Within PBEsol, an ultrathin sheet of VOBr (vanadium(III) oxybromide) is found to have an a-axis length of 3.364 Å, a b lattice parameter of 3.837 Å, an avg. NN distance r_NN of 2.131 Å, an out-of-plane distance between the outermost atoms of 5.240 Å, a shortest bond length from V to its first coordination sphere of 1.951 Å and a first-shell V bond distance (max.) of 2.074 Å.
Within PET-OMat-S (machine-learned potential), Ta4RuN5 (P-6m2) (remark: without LO-TO splitting) is found to have a highest Γ-point phonon frequency of 627 cm^-1.
Within PBE0, carobbiite (potassium fluoride) (biaxially strained by +1.2% in the (111) plane) is found to have a calculated energy band gap of 8.66 eV. Experimentally, unstrained KF (Fm-3m) has a band gap of 10.5 eV.
Within LDA, PtCuGa6 (P-6m2) (remark: doubtful: it includes the strain energy of another functional's geometry) is found to have a ΔE_f of -0.11 eV per atom.
Within SevenNet-0 (machine-learned potential), ordered Si0.5Ge0.5 (P-6m2) (pressure: 1 GPa) is found to have a cell volume per atom of 21.7 A^3/atom.
Sr6GaAs5 (P63/mcm) was studied in PET-OMAD-S (machine-learned potential) (remark: without LO-TO splitting), where its highest Γ-point phonon frequency equals 276 cm^-1.
Within PBEsol, LuScSi2O7 (C2) (biaxially strained by -0.8% in the (010) plane) (remark: doubtful: the differences between the cells may be largely numerical noise or rounding) is found to have a CBM effective mass of 2.10 m0.
Within B3LYP, In2AlAs3 (P3m1) (-3.6% strain applied along the [11-20] axis) is found to have a calculated E_g (direct) of 1.124 eV.
Within r²SCAN, marcasite iron(II) disulfide ((001) in-plane biaxial strain of +2%, no out-of-plane cell relaxation) is found to have a wavenumber of the lowest-lying optical phonon at the Brillouin zone centre (negative if imaginary) of 203.8 cm^-1.
Within r²SCAN, ScPb2TaO6 (Amm2) (biaxially strained by +3.6% in the (010) plane) is found to have a calculated E_g (direct) of 3.466 eV.
Within HSE06@PBE, a sheet of Bi4Te3Se3 (+1.5% biaxial strain in its plane) is found to have an E_vac − E_CBM of 4.82 eV.
Within r²SCAN, ordered CdS0.5Te0.5 (R3m) is found to have a B_0 of 43 GPa.
Sr2ZrTiO6 (Amm2) (started as Amm2) was studied in r²SCAN, where its calculated E_g (direct) equals 3.619 eV.
PbSnSSe (Amm2) (-1% strain applied along the [100] axis) was studied in r²SCAN+rVV10, where its CBM effective mass equals 0.21 m0.
MnP-type zirconium monotelluride (+1% strain applied along the [100] axis) was studied in PBE, where its cell volume per atom equals 24.6 A^3/atom. Experiment gives unstrained ZrTe (Pnma) a volume of 24.20 Å³/atom (293 K, diffraction).
Within SevenNet-0 (machine-learned potential), ordered Mg0.4Zn0.6O (R3m) (-3% strain applied along the [0001] axis) is found to have a cell volume per atom of 12.2 A^3/atom.
Within SevenNet-0 (machine-learned potential), La5YO9 (R3) is found to have a cell volume per atom of 16.2 A^3/atom.
Within HSEsol, ordered AlSb0.25As0.75 (P-43m) (cell parameters taken from Ga4SbAs3) is found to have a calculated energy band gap of 1.32 eV.
Within r²SCAN, Mg10TlAl (C2) is found to have an electronic density of states near the Fermi level (within about 0.4 eV) of 0.362 states/eV per atom.
Within PET-OMAD-S+D3(BJ) (machine-learned potential), SnTiI8 (P2) (remark: without LO-TO splitting) is found to have a highest Γ-point phonon frequency of 260 cm^-1.
Ba2FeNiO6 (P4/mmm) was studied in PBE, where its electronic density of states near the Fermi level (within about 0.2 eV) equals 0.713 states/eV per atom, its spin polarization around the Fermi energy equals -65.55 % and its maximum site-projected spin moment equals 2.801 μ_B.
Within LDA, ZnO (P42/mnm) is found to have a ΔE_f of -1.61 eV per atom. As measured, ZnO (P63mc) has a formation enthalpy of -348.28 kJ/mol (298.15 K).
Within rigid-ion Morse (force field), Ba2ZrTiO6 (Fm-3m) (-2.4% strain applied along the [001] axis) is found to have a strain energy E_s of 5.082 meV per atom and an axial stress under uniaxial loading (tensile positive) of -5.143 GPa.
PbTiO3 (P4mm) (+3.6% biaxial strain in the (100) plane, other dimensions held) was studied in LDA, where its avg. NN distance r_NN equals 1.997 Å, its shortest bond length from Pb to its first coordination sphere equals 2.473 Å and its first-shell Pb bond distance (max.) equals 2.836 Å.
Na3LiO2 (Pn-3m) was studied in LDA, where its calculated energy band gap equals 2.46 eV.
Within PBEsol, In3AlN3Sb (Pmm2) is found to have a mass density of 6.232 g/cm³, an avg. NN distance r_NN of 2.138 Å, an a-axis length of 3.648 Å, a b lattice parameter of 7.268 Å, a cell parameter along the c axis of 5.378 Å and an average nearest-neighbor distance at the 4-coordinate N site of 2.169 Å.
Within PET-OMat-S (machine-learned potential), RhCo (P-6m2) (+1% biaxial strain in the (0001) plane) is found to have a cell volume per atom of 12.9 A^3/atom.
Within PET-OMAD-S (machine-learned potential), Ca2ZnAs2 (I4/mmm) (remark: doubtful: the cell is unstable against strain in DFT) is found to have a C44 of 1.62 GPa and a ν_VRH of 0.354.
Rb4Ni2O5 (P21/c) was studied in PBE+U, where its ΔE_f equals -1.25 eV per atom.
Within LDA, PtNiGe (I-4m2) is found to have an electronic density of states near the Fermi level (within about 0.2 eV) of 0.312 states/eV per atom and an average Fermi velocity of 8.507 10⁵ m/s.
Within LDA, Ge2Ti2Te5 (P-3m1) (+1.5% biaxial strain in the (11-20) plane) is found to have an electronic density of states near the Fermi level (within about 0.2 eV) of 0.739 states/eV per atom.
A sheet of SnBiSbTe4 (+1% uniaxial strain in its plane, at right angles to a shortest lattice vector) was studied in PBE, where its strain energy E_s equals 0.500 meV per atom and its in-plane uniaxial stress (+ tensile, − compressive) equals 0.689 N/m.